Computed values

Formula & Space group & System & experiment & Functional & Remark & Result \\
\hline
CuSe$_{2}$ (copper diselenide) & #205 & - & CuSe2 (Pnnm): volume = 19.43 Å³/atom (diffraction) & MACE-MPA-0 (machine-learned potential) & - & cell volume per atom 19.7 Å^3/atom \\
Fe$_{2}$Co$_{5}$ & #12 & - & - & PET-OMat-S (machine-learned potential) & - & formation energy from the elements 0.03 eV atom⁻¹ \\
Bi4S3Te3 & C2/m & sheet, 2 layers & - & PBE+D3(BJ) & - & IP 5.08 eV \\
B$_{8}$As$_{4}$BiSb$_{3}$ & #119 & - & - & DFT-PBEsol & doubtful: it includes the strain energy of another functional's geometry & ΔH$_{mix}$ relative to B$_{2}$AsSb (P$\bar{4}$m2) and B$_{2}$AsBi (P$\bar{4}$m2) 2.904 meV per atom \\